1. InAlPAs (space group P3m1), +1% biaxial strain in the (0001) plane, other dimensions held: r²SCAN calculated band-gap energy 1.64 eV
2. HfO2 (space group P3_121): PBEsol calculated band-gap energy 4.46 eV [experiment: HfO2 (monoclinic, P21/c): band gap = 5.7 eV]
3. GeSe, sheet, -0.8% in-plane uniaxial strain perpendicular to the shortest lattice vector: optB88-vdW calculated band-gap energy 2.22 eV
4. Zn2CdMgO4 (space group P3m1), under 16 GPa pressure: mBJ calculated band-gap energy 2.19 eV
5. HfSe2 (space group P6_3/mmc), under 2 GPa pressure: HSE06 calculated band-gap energy 0.00 eV [experiment: HfSe2 (P-3m1) at ambient pressure: band gap = 1.1 eV]
6. Fe3Co2Ni (space group P-3m1), +0.75% biaxial strain in the (0001) plane: PBEsol calculated band-gap energy 0.00 eV
7. GeCTe4 (space group C2), at 3 GPa: WC calculated band-gap energy 0.00 eV
8. HfPbO3 (space group P4mm), using the PbTiO3 cell parameters: GLLB-SC calculated band-gap energy 4.13 eV [experiment: unstrained HfPbO3 (perovskite, Pbam): band gap = 3.4 eV (optical measurement)]
9. InCaNH2 (space group P-6m2): PBE+D3(BJ) calculated band-gap energy 0.55 eV
10. SnGeSi6 (space group Pm), +1.5% strain applied along the [010] axis: GW (G₀W₀@PBE) (remark: doubtful: the step to a band edge, which was taken from another method's bands, may not hold here) calculated band-gap energy 0.62 eV
11. ZnS (space group P6_3/mmc): PBE+D4 calculated band-gap energy 0.40 eV [experiment: ZnS (sphalerite, F-43m): band gap = 3.6 eV]
12. RuCo3Si8 (space group C2/m), at 4.5 GPa: AM05 calculated band-gap energy 0.00 eV
13. Zr3Si3N8 (space group R3), +1.6% strain along [0001], no Poisson relaxation: HSE06@PBE calculated band-gap energy 3.76 eV
14. SnSi2O6 (space group C2), biaxially strained by -1.6% in the (001) plane: PBEsol calculated band-gap energy 3.32 eV
15. TiZrSn2O6 (space group P4mm): LDA (remark: doubtful) calculated band-gap energy 0.83 eV
16. MnCu3KS4 (space group P-43m), biaxially strained by +0.75% in the (001) plane: PBEsol calculated band-gap energy 0.00 eV
17. InYN2 (space group P4/nmm), +1.6% strain applied along the [110] axis: GLLB-SC calculated band-gap energy 1.70 eV
18. PdCo3Si8 (space group C2/m): r²SCAN calculated band-gap energy 0.00 eV
19. B3PAsSb (space group Imm2): LDA calculated band-gap energy 0.49 eV
20. Chevrel-phase LiMo6Se8 (space group R-3), -1.5% biaxial strain in the (0001) plane: GFN1-xTB (tight binding) calculated band-gap energy 0.00 eV [experiment: unstrained LiMo6Se8 (R-3): band gap = 0 eV (a metal, no gap)]
21. Co2Ge (space group Pnma), (010) plane strained biaxially by +2%, remaining dimensions unchanged: vdW-DF2 calculated band-gap energy 0.00 eV [experiment: unstrained Co2Ge (hexagonal, P63/mmc): band gap = 0 eV (metallic, no gap)]
22. CdSnTe2 (space group P4mm): TPSS calculated band-gap energy 0.00 eV
23. Si5GeN8 (space group Pm): HSE06 calculated band-gap energy 5.48 eV
24. Zn2SSe (space group R3m): HSE06@PBE calculated band-gap energy 2.58 eV
25. PtNbS2Se2 (space group P3m1): LDA calculated band-gap energy 0.00 eV
26. Ga3AlO6 (space group R3): PBEsol calculated band-gap energy 3.32 eV [experiment: Al0.5Ga1.5O3 (alloy, monoclinic beta, C2/m): band gap = 5.15 eV (film, XPS energy loss onset)]
27. IrRuSe4 (space group P2/m): rVV10 calculated band-gap energy 0.00 eV
28. TaBiSr2O6 (space group Amm2): HSE06@PBE calculated band-gap energy 4.45 eV
29. W2RbO6 (space group Fm-3m), biaxially strained by +3% in the (001) plane: vdW-DF-cx calculated band-gap energy 0.00 eV
30. Zn3BeTe4 (space group R3m): PBE0 calculated band-gap energy 3.23 eV
31. NbTi2MoN4 (space group P2/m), using the ZrTi2NbN4 cell parameters: LDA calculated band-gap energy 0.00 eV
32. Ni5Pt (space group Cmmm): PBE calculated band-gap energy 0.00 eV